Crystal  Space group  Case  Functional  Remark  Result  measured
paraelectric lithium niobate  R3̄c, No. 167  -  r2SCAN  -  volume 10.6 Å³/atom  volume 10.29 Å³/atom (diffraction)
Mg10ZnAs  Amm2  -  SevenNet-l3i5 (machine-learned potential)  doubtful: it relaxed to a cell whose proportions differ from the given one's by over 8%; without LO-TO splitting  highest zone-center phonon frequency 240 cm-1  -
GaAlNP  P3m1, No. 156  -  PET-OMat-S (machine-learned potential)  -  bulk modulus 111 GPa  -
ordered GeS₀.₁₂₅Se₀.₈₇₅  Pm, No. 6  +1.2% uniaxial strain parallel to [010]  rev-vdW-DF2  -  calculated smallest direct gap 0.676 eV  -
Ta₃NbTi₂C₆  Pm, No. 6  under biaxial strain of +2.25% in the (001) plane  PBE  -  volume 11.3 Å³/atom  -
Ag₂TaSbO₆  R3̄, No. 148  -  PBE  -  calculated band gap 1.58 eV  -
Pt3NiGe2Si2  Pm  +1% biaxial strain in the (100) plane  PBEsol  -  calculated band gap 0.00 eV  -
zinc blende cadmium sulphide  F4̄3m, No. 216  -  PBE  -  volume 26.1 Å³/atom  volume 24.81 Å³/atom (diffraction)
NbP  I41md  -0.8% uniaxial strain along [110]  PET-OMAD-S (machine-learned potential)  -  energy relative to the unstrained cell 1.094 meV/atom; uniaxial stress, positive in tension -2.739 GPa  -
ordered Cd₀.₅Zn₀.₅Te  P4̄m2, No. 115  under biaxial strain of -2.4% in the (110) plane  PET-OMat-S (machine-learned potential)  -  energy relative to the unstrained cell 5.803 meV/atom; mean in-plane stress, positive in tension -1.210 GPa  -
AsNbSe₂Te₂  P6̄m2, No. 187  -  LDA  -  density of states within about 0.2 eV of the Fermi level 0.716 states/eV per atom  -
PdRuSi  P6̄2m, No. 189  -  PET-OMat-S (machine-learned potential)  -  bulk modulus 200 GPa  -